Task: estimate the MACE-MPA-0 (machine-learned potential) result for Al2TaC3 (P-3m1) (-2% biaxial strain in the (10-10) plane) (remark: without LO-TO splitting).
Answer: highest optical phonon frequency at Γ 610 cm-1

Q: What does PBEsol+DMFT give for dimanganese nitride (#194) (+3.6% biaxial strain in the (0001) plane)?
A: The maximum long-time d-shell magnetic moment in the paramagnetic phase is 0.503 Bohr magnetons, the largest equal-time local magnetic moment of any d shell is 2.110 Bohr magnetons and the mass enhancement factor is 1.645.

Task: estimate the PET-MAD-S 1.6 (machine-learned potential) result for CuMgAs (P63mc).
Answer: bulk modulus B0 62 GPa

Q: What does PBEsol give for Zn3Se2Te (#44)?
A: The polycrystalline shear wave velocity is 2.212 km s⁻¹ and the elastic Debye temperature θD is 254.7 K.

Task: estimate the RS-DDH result for KNa4CuO2Se (#123).
Answer: calculated smallest direct gap 3.825 eV

Q: What does PBEsol give for Zr2Zn2Sn (Cmmm)?
A: The DOS near EF (about ±0.2 eV) is 0.460 states/eV per atom, the shear modulus (VRH average) is 60.10 GPa, the Young's modulus (Voigt–Reuss–Hill average) is 153.7 GPa, the ħω_p (directional average) is 3.054 eV, the direction-averaged ρλ is 21.86 10⁻¹⁶ Ω m² and the Hill-averaged Poisson ratio is 0.279.

Q: What does r²SCAN+SOC give for CsRbThBaS4 (#10) (on the lattice of CsRbThPbS4)?
A: The calculated smallest direct gap is 2.465 eV.

Task: estimate the HSE06 result for CaAgZn2 (#160).
Answer: formation enthalpy -0.19 eV per atom

Task: estimate the HSE06 result for Sc2GeTe (#166) (remark: doubtful: it includes the strain energy of another functional's geometry).
Answer: formation enthalpy -1.19 eV per atom

Q: What does PET-OMat-S (machine-learned potential) give for La2NiSn3 (#25)?
A: The lowest zone-center optical phonon frequency (negative if imaginary) is -34.37 cm-1.

Task: estimate the LDA result for PdSbAs (#31) (+0.8% biaxial strain in the (001) plane).
Answer: mean atomic volume 20.7 Å³ per atom

Q: What does HSE06 give for foordite tin niobate (-1.5% biaxial strain in the (001) plane)?
A: The calculated electronic band gap is 2.47 eV.
Experimentally, unstrained SnNb2O6 (C2/c) has an optical gap of 2.33 eV (roughly, with about 2.45 eV in most powders from a flux, at an unstated temperature, by diffuse reflectance).

Q: What does BEEF-vdW give for MgInIBrCl (#47)?
A: The highest zone-center phonon frequency of the computed cell is 295.1 cm-1.

Q: What does LAK give for Na2SeI4 (I4/mmm)?
A: The direction-averaged hole mass mh (harmonic mean) is 1.555 m₀.

Q: What does r²SCAN give for Zr2NbC (#187)?
A: The mean atomic volume is 17.5 Å³ per atom.

Q: What does PBEsol+DMFT give for LiNbO3-type magnesium titanate (#161)?
A: The calculated electronic band gap is 4.75 eV.
In experiments on MgTiO3 (R-3), the band gap is 3.7 eV (298 K).

Q: What does r²SCAN+SOC give for Cd4Hg2STe5 (#156) (+2% biaxial strain in the (0001) plane, other dimensions held)?
A: The calculated electronic band gap is 0.00 eV.

Task: estimate the PBEsol result for ZrCu3NiGa (R3m).
Answer: formation enthalpy -0.28 eV per atom

Task: estimate the MS0 result for ordered Ge1.5Si1.5C (#8) (remark: doubtful: it includes the strain energy of another functional's geometry).
Answer: formation enthalpy 0.30 eV per atom

Task: estimate the mBJ result for Sc2SiO5 (I41/amd).
Answer: direction-averaged hole mass mh (harmonic mean) 2.063 m₀

Task: estimate the rMGGAC result for ordered ZnSe0.5S0.5 (#115) (1 + 1 superlattice).
Answer: calculated electronic band gap 2.81 eV

Q: What does PBEsol give for YSc2AlN4 (Cmmm) (+2.4% biaxial strain in the (010) plane)?
A: The E_strain is 13.22 meV/atom and the average of the two in-plane principal stresses (tension taken as positive) is 7.410 GPa.

Task: estimate the r²SCAN result for ordered Ni5Si0.5Ge0.5 (#2).
Answer: DOS near EF (about ±0.4 eV) 0.928 states/eV per atom, spin polarization around the Fermi energy -48.75 % and maximum spin magnetic moment on a single atom 0.480 Bohr magnetons

Q: What does r²SCAN give for SiSSe (Cc)?
A: The formation enthalpy is -0.63 eV per atom.